Calculated properties

Ba2B6O9(OH)4 in P2_1 / AM05 / unit cell dimension a: 6.848 angstrom / b: 8.727 angstrom / unit-cell parameter c: 8.499 angstrom / beta: 101.02 deg
HoFeO3 in Pnma / r2SCAN0 / unit cell dimension a: 5.547 angstrom / b: 7.554 angstrom / unit-cell parameter c: 5.227 angstrom [lab value: a = 5.591, b = 7.602, c = 5.278 Å (orthorhombic perovskite, 300 K, Pnma setting, powder X-ray diffraction, on the paper's own axes)]
tolbachite (copper dichloride) / rVV10 / unit cell dimension a: 6.987 angstrom / b: 3.336 angstrom / unit-cell parameter c: 6.637 angstrom / beta: 122.21 deg [lab value: a = 6.799, b = 3.294, c = 6.772 Å (monoclinic layered, 2.55 K, neutron powder diffraction, on the paper's own axes)]
TiAl3-type TaPd3 / PBE0 / unit cell dimension a: 3.890 angstrom / unit-cell parameter c: 7.993 angstrom [lab value: a = 3.88, c = 7.978 Å (diffraction)]
BaLa2ZnO5 in I4/mcm / GGA-PBE / unit cell dimension a: 6.940 angstrom / unit-cell parameter c: 11.697 angstrom [lab value: a = 6.91, c = 11.598 Å (tetragonal, x-ray powder Rietveld refinement)]
spinel manganese thiochromite / BLYP / unit cell dimension a: 10.236 angstrom [lab value: a = 10.129 Å (spinel)]
TmAu2 in I4/mmm / GGA-PBEsol / unit cell dimension a: 3.634 angstrom / unit-cell parameter c: 8.847 angstrom [lab value: a = 3.648, c = 8.9 Å (MoSi2 type)]
Sn2P2S6 in Pc / vdW-DF2 / unit cell dimension a: 6.892 angstrom / b: 7.771 angstrom / unit-cell parameter c: 11.939 angstrom / beta: 123.86 deg [lab value: a = 6.529, b = 7.485, c = 11.317 Å (on the paper's own axes)]
chromium aluminium carbide MAX phase / MS2 / unit cell dimension a: 2.845 angstrom / unit-cell parameter c: 12.788 angstrom [lab value: a = 2.858, c = 12.818 Å (polycrystal)]
C15 HfZn2 in Fd-3m / PBE+D3 / unit cell dimension a: 7.251 angstrom [lab value: a = 7.32 Å (experimental value quoted from Drašner and Blažina)]
GdRu2 in P6_3/mmc / r²SCAN / unit cell dimension a: 5.271 angstrom / unit-cell parameter c: 8.928 angstrom [lab value: a = 5.271, c = 8.904 Å (MgZn2 type)]
tantalum(V) chloride in C2/m / rev-vdW-DF2 / unit cell dimension a: 18.351 angstrom / b: 17.805 angstrom / unit-cell parameter c: 5.821 angstrom / beta: 90.50 deg
α-tin(II) selenide in Pnma / optB88-vdW / unit cell dimension a: 11.757 angstrom / b: 4.208 angstrom / unit-cell parameter c: 4.545 angstrom [lab value: a = 11.501, b = 4.153, c = 4.445 Å (orthorhombic Pnma layered, 295 K, earlier experimental crystal structure, on the paper's own axes)]
scheelite lithium gadolinium tetrafluoride / vdW-DF3-opt2 / unit cell dimension a: 5.218 angstrom / unit-cell parameter c: 10.971 angstrom
sodium monoxide in Fm-3m / r2SCAN0 / unit cell dimension a: 5.455 angstrom [lab value: a = 5.55 Å (295 K)]
Ba2SmInTe5 in Cmc2_1 / r²SCAN / unit cell dimension a: 4.591 angstrom / b: 20.568 angstrom / unit-cell parameter c: 14.329 angstrom [lab value: a = 4.535, b = 20.151, c = 14.086 Å (153 K, diffraction, on the paper's own axes)]
dipotassium trimolybdate in C2/c / PBE0 / unit cell dimension a: 14.214 angstrom / b: 8.267 angstrom / unit-cell parameter c: 8.819 angstrom / beta: 98.79 deg
AgBiP2Se6 in R-3 / optB88-vdW / unit cell dimension a: 6.733 angstrom / unit-cell parameter c: 39.911 angstrom [lab value: a = 6.644, c = 39.636 Å (powder X-ray diffraction)]
vaesite (nickel disulphide) / rev-vdW-DF2 / unit cell dimension a: 5.605 angstrom [lab value: a = 5.68 Å (cubic)]
LaPt in Cmcm / optB88-vdW / unit cell dimension a: 3.978 angstrom / b: 11.192 angstrom / unit-cell parameter c: 4.573 angstrom [lab value: a = 3.974, b = 11.037, c = 4.558 Å (on the paper's own axes)]
C14 HfAl2 in P63/mmc / PBE0 / unit cell dimension a: 5.236 angstrom / unit-cell parameter c: 8.678 angstrom [lab value: a = 5.25, c = 8.68 Å]
Sr(OH)2 in Pnma / LDA / unit cell dimension a: 9.594 angstrom / b: 3.805 angstrom / unit-cell parameter c: 5.821 angstrom
cubic perovskite strontium titanium oxide / rev-vdW-DF2 / unit cell dimension a: 3.913 angstrom [lab value: a = 3.9 Å (cubic perovskite, ceramic, 298 K, powder XRD)]
rock salt zirconium(IV) carbide in Fm-3m / LAK / unit cell dimension a: 4.746 angstrom [lab value: a = 4.693 Å (fcc)]